Computed values

[DFT (r2SCAN)] In3GaS4Te2 [P1]: electron effective mass = 0.23 electron masses
[DFT-PBEsol] AlPt₇ [Fm3̄m, No. 225]: shear modulus (Hill average) = 77.69 GPa, Young's modulus (Hill average) = 212.7 GPa, elastic constant C11 = 352.9 GPa, elastic constant C12 = 229.6 GPa, elastic constant C44 = 90.64 GPa, Poisson's ratio (Hill average) = 0.369
[DFT (LDA)] Al₃InN₅Sc [R3m, No. 160]: electron effective mass = 0.31 electron masses
[SevenNet-l3i5 (machine-learned potential)] Rh₇Ti [Fm3̄m, No. 225]: shear modulus (Hill average) = 87.84 GPa, Young's modulus (Hill average) = 236.0 GPa, elastic constant C11 = 315.6 GPa, elastic constant C12 = 218.7 GPa, elastic constant C44 = 130.7 GPa, Poisson's ratio (Hill average) = 0.343
[vdW-DF3-opt1] dolomite (C₂CaMgO₆), +1% uniaxial strain along [0001]: volume = 11 Å³ per atom; vs measured: unstrained C2CaMgO6 (R-3): volume 10.67 Å³/atom (297 K, diffraction)
[hybrid DFT (HSE06)] As₂BaHfO₈ [C2/m, No. 12], on the lattice of BaTiAs2O8: calculated band gap = 6.2 eV
[DFT (r2SCAN)] Hg₅SSe₃Te [R3m, No. 160]: density = 7.755 g/cm³, mean distance to the nearest neighbour = 2.660 Å, lattice constant a = 4.389 Å, lattice constant c = 53.88 Å, mean distance from the Hg site to its 4 nearest neighbours = 2.693 Å
[vdW-DF-C09] HgPbS₂ [Amm2, No. 38]: volume = 24 Å³ per atom
[PET-OMat-S (machine-learned potential)] FeInLa₃ [P4mm, No. 99]: lowest optical phonon at the zone centre (negative if imaginary) = -25.92 cm⁻¹
[CHGNet 0.3.0+D3(BJ) (machine-learned potential)] Rb3MoO3F3 [R3]: lowest optical phonon at the zone centre (negative if imaginary) = 38.61 cm⁻¹
[r²SCAN+SOC] As₂BiCd₂SbSn₂ [C2, No. 5]: energy of mixing from CdSnAsSb and CdSnAsBi in the I212121 structure = 1.600 meV/atom
[DFT (r2SCAN)] CdK₂MgP₂ [P4̄m2, No. 115]: electron effective mass = 0.18 electron masses
[DFT (r2SCAN)] ZrIr2As2 [I4/mmm], on the lattice of ZrCo2As2: density of states within about 0.2 eV of the Fermi level = 0.629 states/eV per atom
[SOGGA] tulameenite (CuFePt₂): volume = 13 Å³ per atom
[DFT (r2SCAN)] AgGaCl3Br [P1], +2% uniaxial strain along [100]: energy relative to the unstrained cell = 0.165 meV/atom, uniaxial stress, positive in tension = 0.085 GPa
[DFT (r2SCAN)] copper indium telluride [I4̄2d, No. 122], -1% uniaxial strain along [100]: volume = 30 Å³ per atom; vs measured: unstrained CuInTe2 (I-42d): volume 29.33 Å³/atom (diffraction)